How well do first-principles methods describe NH4SmHP3O10 (P-1)?

Volume
- calculated, r²SCAN+rVV10: 10.48 Å³/atom
- lab: 10.75 Å³/atom (diffraction)